DFT results

Q: What does DFT (PBEsol) give for dinickel boride (space group I4/mcm)?
A: The density of states within about 0.4 eV of the Fermi level is 0.636 states/eV per atom.

Q: What does MS2 give for the (11-20) face of BiSnCu2 (space group P-6m2) (6.4 Å film)?
A: The work function is 4.45 eV.

Task: estimate the HSE06 hybrid DFT result for EuSrAsI (space group R3m).
Answer: largest spin moment on one atom 6.723 μB

Q: What does DFT (PBE) give for the (11-20) face of Sn2Ag2Co (space group P-6m2) (8.8 Å film)?
A: The density of states within about 0.2 eV of the Fermi level is 0.640 states/eV per atom.

Task: estimate the r2SCAN meta-GGA result for a neutral vacant Hf site (Va_Hf) in ordered Hf0.5Zr0.5S0.5Se1.5 (space group P3m1) (24-atom cell) (remark: doubtful: the moment doesn't fit the electron count, so bands are partly filled on this k-mesh).
Answer: net spin moment of the cell 2.562 μB and largest spin moment on one atom 0.286 μB

Task: estimate the DFT-LDA result for the (001) face of Sn4Pt (space group Ccce) (6.4 Å film).
Answer: surface energy 0.84 J/m²

Task: estimate the DFT (PBE) result for a neutral vacant Si site (Va_Si) (4-fold site) in Zn2CaSi2 (space group Imm2) (25-atom cell, from the pure elements).
Answer: formation energy 0.54 eV

Task: estimate the RPBE result for the (100) face of NiCoRu (space group P21/m) (8.7 Å film).
Answer: density of states within about 0.2 eV of the Fermi level 1.544 states/eV per atom, spin polarisation near the Fermi level -18.96 % and largest spin moment on one atom 1.540 μB

Task: estimate the HSEsol result for the (110) face of zinc-blende cadmium selenide (11.0 Å film).
Answer: ionization potential 6.33 eV
Measurements on CdSe (wurtzite, P63mc) find an ionisation energy of 6.62 eV ((110) face, photothreshold).

Task: estimate the DFT (PBE) result for Ti2ZrN3 (space group I4/mmm).
Answer: volume 10.6 Å³ per atom

Task: estimate the DFT (PBEsol) result for the (110) face of PdFe2Ru (space group P4/mmm) (8.4 Å film) (remark: not the ground state).
Answer: net magnetic moment 1.77 μB per atom

Q: What does DFT (PBEsol) give for the (110) face of B1 sodium chloride (4.0 Å film)?
A: The surface energy is 0.31 J/m².
When NaCl (Fm-3m) is measured, the surface energy is 0.3 J/m² (experimental).

Q: What does DFT (PBEsol) give for Fe6SnGe2Si3 (space group P3m1)?
A: The density is 6.979 g/cm³, the mean distance to the nearest neighbour is 2.380 Å, the lattice constant a is 4.986 Å, the lattice constant c is 7.552 Å, the mean distance from Ge to its 6 nearest neighbours is 2.446 Å and the mean distance from Sn to its 6 nearest neighbours is 2.493 Å.

Task: estimate the PET-OMat-S+D3(BJ) (machine-learned potential) result for Ba2CdAs2 (space group Cmc21).
Answer: formation energy -0.92 eV per atom

Q: What does DFT (PBEsol) give for a neutral Si vacancy (site 4 of 6) in Si6C5Ge (space group P1) (24-atom cell)?
A: The largest shift of a host atom is 0.439 Å.

Q: What does LAK give for the (110) face of Cu4OS (space group P-43m) (9.6 Å film)?
A: The ionization potential is 5.29 eV.

Q: What does HSE06 hybrid DFT give for a neutral Cl self-interstitial (Cl_i) in SnRb2Br3Cl3 (space group Fmm2) (36-atom cell)?
A: The theoretical gap between filled and empty levels is 1.621 eV, the net spin moment of the cell is 1 μB and the largest spin moment on one atom is 0.507 μB.

Q: What does DFT-LDA give for the (110) face of zinc-blende Si0.5Ge0.5 (space group F-43m) (9.8 Å film, hydrogen-capped)?
A: The electron affinity is 3.64 eV.

Q: What does r2SCAN meta-GGA give for Cd2ZnTe3 (space group Pm)?
A: The mean electron effective mass is 0.10 electron masses.

Q: What does PET-OMAD-S (machine-learned potential) give for B substituting for C (site 6 of 6) in MoSi5C6 (space group Cm) (1 in 18)?
A: The substitution energy is 0.58 eV.

Q: What does PET-MAD-S 1.6+D3(BJ) (machine-learned potential) give for InSbSeTe2 (space group R3m)?
A: The formation energy is -0.35 eV per atom.

Task: estimate the PW91 result for the (001) surface of Co (space group Fm-3m) (15.6 Å film).
Answer: theoretical band gap 0.00 eV
In experiments on bulk Co (A1, Fm-3m), the band gap is 0 eV (metallic, no gap).

Q: What does r2SCAN meta-GGA give for Al3YN4 (space group Cmmm)?
A: The volume is 9.9 Å³ per atom.

Q: What does SevenNet-0+D3(BJ) (machine-learned potential) give for antimony triselenide (space group Pnma)?
A: The volume is 26.1 Å³ per atom.
Measurements on Sb2Se3 (Pnma) find a volume of 27.09 Å³/atom (diffraction).